{"formula": "rock-salt ILi", "xc": "DFT (PBE)", "average volume per atom [Å³ per atom]": 27.3, "experiment": "volume = 27.00 Å³/atom (diffraction)"}
{"formula": "K₂NbO₆Ta", "sg": "Pm", "case": "under uniaxial strain of +4.5% in the [001] direction", "xc": "PET-OMat-S (machine-learned potential)", "average volume per atom [Å³ per atom]": 13.7}
{"formula": "MoS₂Se₂W", "sg": "P6̄m2", "case": "under 4 GPa", "xc": "PBE+D3(BJ)", "average volume per atom [Å³ per atom]": 17.4}
{"formula": "CaSrTi2O6", "sg": "Pmm2", "case": "+1.5% uniaxial strain along [100]", "xc": "rigid-ion Morse (force field)", "remark": "doubtful", "average volume per atom [Å³ per atom]": 11.8}
{"formula": "V3NiP2", "sg": "Pm", "xc": "DFT (PBE)", "average volume per atom [Å³ per atom]": 12.2}
{"formula": "In2GaAlN4", "sg": "Pm", "xc": "DFT (PBEsol)", "average volume per atom [Å³ per atom]": 13.1}
{"formula": "Al₂As₂In₃Sb₃", "sg": "Imm2", "xc": "PET-OMat-S (machine-learned potential)", "average volume per atom [Å³ per atom]": 31.1}
{"formula": "CaF2-type CoSi₂", "case": "(001) plane strained biaxially by +0.75%", "xc": "PET-OMAD-S (machine-learned potential)", "average volume per atom [Å³ per atom]": 12.6, "experiment": "unstrained CoSi2 (Fm-3m): volume = 12.87 Å³/atom (diffraction)"}